PbTaS2 (P63/mmc): calculated and measured properties

Band gap
- expt.: 0 eV (a metal, no gap)
- calculated, DFT-PBEsol: 0.00 eV
- calculated, r²SCAN+rVV10: 0.00 eV
- calculated, BLYP: 0.00 eV
- calculated, DFT-r2SCAN: 0.00 eV
- calculated, PBE+SOC: 0.00 eV
- calculated, DFT-PBE: 0.00 eV
- calculated, DFT-HSE06: 0.00 eV
- calculated, HSEsol: 0.00 eV
- calculated, PW91: 0.00 eV
- calculated, AM05: 0.00 eV
- calculated, DFT (LDA): 0.00 eV
- calculated, RPBE: 0.00 eV
- calculated, SCAN: 0.00 eV
- calculated, WC: 0.00 eV

Lattice constant a
- expt.: 3.3 Å (hexagonal)
- calculated, DFT-PBE: 3.373 Å
- calculated, DFT-r2SCAN: 3.366 Å
- calculated, DFT (LDA): 3.299 Å
- calculated, DFT-PBEsol: 3.323 Å

Lattice constant c
- expt.: 17.5 Å (hexagonal)
- calculated, DFT-r2SCAN: 17.9 Å
- calculated, DFT (LDA): 17.62 Å
- calculated, DFT-PBE: 18.01 Å
- calculated, DFT-PBEsol: 17.76 Å

Debye temperature
- expt.: 120 K (single crystal, calorimetric, low-temperature heat capacity)
- calculated, DFT-r2SCAN: 217 K